## AuGaH4 (Cmmm)
optB88-vdW results
computed band gap: 0.0 eV

## InBAl$_2$N$_4$ (No. 25)
PET-OMAD-S (machine-learned potential) results
formation energy: -0.4 eV per atom

## simple cubic bismuth (No. 221)
DFT-PBEsol results
density of states within about 0.4 eV of the Fermi level: 0.618 states/eV per atom

## calcium disilicide (No. 225)
DFT (LDA) results
volume: 22 Å³ per atom
experiment: CaSi2 (P-3m1): volume 22.25 Å³/atom (diffraction)